Simulation summary

At the DFT-PBEsol level, MoRu3 in #44 ([001] axis strained uniaxially by +1.5%) shows a largest Ru–ligand distance in the first coordination shell of 2.758 Å and a ⟨ε⊥⟩ of -0.382 %.
According to PW91, LuLaRu6Si4 in #191 (under 4.5 GPa pressure) has an electronic density of states near the Fermi level (within about 0.4 eV) of 0.791 states/eV per atom.
Measurements on BaTiO3 (Pm-3m) find a volume of 12.86 Å³/atom (diffraction). According to DFT-PBEsol, cubic BTO in #221 has an atomic volume of 13 Å³ per atom.
At the PET-OMAD-S (machine-learned potential) level, ZrSnHf2Si2O12 in C2 (-3% uniaxial strain along [010]) shows an elastic strain energy of 2.159 meV atom⁻¹ and a σ_uniaxial (tensile > 0) of -1.082 GPa.
At the DFT-r2SCAN level, rock-salt indium nitride in #225 shows a Hill shear modulus of 109.6 GPa, a VRH-averaged elastic modulus E of 274.7 GPa, an elastic stiffness c11 of 292.5 GPa, an elastic stiffness c12 of 132.1 GPa and an elastic stiffness c44 of 135.1 GPa.
According to DFT-PBEsol, Nb2WVO8 in #35 (remark: not the ground state) has an atomic volume of 11 Å³ per atom.
At the DFT-HSE06 level, a 2D sheet of TaNbS2Se2 shows a computed energy gap of 0.0 eV.
At the rigid-ion Morse (force field) level, MgZn5O6 in #157 (-1.5% isotropic strain within the (0001) plane) shows an atomic volume of 12 Å³ per atom.
According to PET-OMat-S (machine-learned potential), RuRh in #65 has an atomic volume of 14 Å³ per atom.
According to PBE+U, CrSO3F in Pnma has a formation enthalpy of -1.6 eV per atom.
At the SevenNet-l3i5 (machine-learned potential) level, CrMoN2 in #164 shows a Hill shear modulus of 117.1 GPa, a VRH-averaged elastic modulus E of 308.1 GPa, an elastic stiffness c11 of 385.3 GPa, an elastic stiffness c12 of 197.0 GPa, an elastic stiffness c13 of 179.6 GPa and an elastic stiffness c33 of 675.0 GPa.
According to MACE-MPA-0 (machine-learned potential), Sc3InN4 in #69 has an atomic volume of 12 Å³ per atom.
At the TASK level, In2GaAlP2As2 in Pm shows a computed lowest direct bandgap of 1.497 eV.
According to DFT-PBE, TiNi15Al4 in #123 has a net magnetization of 0.1 μB per atom.
At the PBE+D3(BJ) level, AlB3N4 in Imm2 (at 1 GPa) shows a largest Al–ligand distance in the first coordination shell of 1.696 Å and a dilatation ΔV/V of -2.797 %.
According to DFT-PBEsol, Ge3C5 in P-43m has an atomic volume of 10 Å³ per atom.
At the DFT-r2SCAN level, ZrNiSi2 in #31 (-0.8% isotropic strain within the (001) plane) shows an electronic density of states near the Fermi level (within about 0.2 eV) of 0.272 states/eV per atom.
According to MACE-MPA-0 (machine-learned potential), SnGe in #160 (+0.8% isotropic strain within the (0001) plane) has an atomic volume of 29 Å³ per atom.
At the SevenNet-l3i5 (machine-learned potential) level, NaLi2CuO2 in #107 (+3% isotropic strain within the (001) plane) shows an elastic strain energy of 5.982 meV atom⁻¹ and a mean in-plane stress (negative in compression) of 2.530 GPa.
At the GW (G0W0 from PBEsol) level, La2O2Te (lanthanum oxytelluride) in #139 shows a computed lowest direct bandgap of 3.587 eV.
According to DFT-PBEsol, MnNiF4 in #65 (remark: doubtful) has a directionally averaged hole effective mass (harmonic mean) of 2.712 m_0.
At the PBE+D3(BJ) level, TaMo3S8 in #44 shows an electronic density of states near the Fermi level (within about 0.4 eV) of 0.229 states/eV per atom.
According to AM05, CuGe2 in I4/mmm has a computed energy gap of 0.0 eV.
At the MACE-MPA-0 (machine-learned potential) level, HfZrSe2Te2 in #10 (remark: doubtful: it relaxed to a cell whose proportions differ from the given one's by over 8%; without LO-TO splitting) shows a highest optical phonon frequency at Γ of 202 1/cm.
According to DFT-r2SCAN, MoSn3S8 in #166 (remark: not the ground state) has a largest on-site spin moment of 1.520 Bohr magnetons.
According to PBE+D3(BJ), Ga2TeSe in #160 has an atomic volume of 27 Å³ per atom.
At the DFT-PBE level, Ni2InSb in #71 shows an a-axis lattice constant of 4.426 Å, a b-axis lattice constant of 4.697 Å, a lattice parameter c of 6.352 Å, a ρ of 8.902 g/cm^3, a ⟨dNN⟩ of 2.716 Å and a d_min(Ni–first shell) of 2.707 Å.
According to DFT-HSE06, hexagonal FeSe in P63/mmc has a net magnetization of 2.0 μB per atom.
According to GFN1-xTB (tight binding), HfSi5C6 in #156 has an incompressibility of 176 GPa.
According to DFT-PBEsol, CoPdNi2Ge4 in #6 (-1.2% isotropic strain within the (001) plane) has a largest Ge–ligand distance in the first coordination shell of 2.740 Å and a perpendicular strain ε⊥ along the (001) normal of 1.417 %.
According to DFT (LDA), Ta2Nb2MoRuN6 in #174 has a formation enthalpy of -1.2 eV per atom.
In experiments on BaO (Fm-3m), the highest zone-centre phonon is 146 cm⁻¹ (infrared TO mode). According to DFT (LDA), BaO (barium oxide) in #129 (remark: without LO-TO splitting) has a highest optical phonon frequency at Γ of 319 1/cm.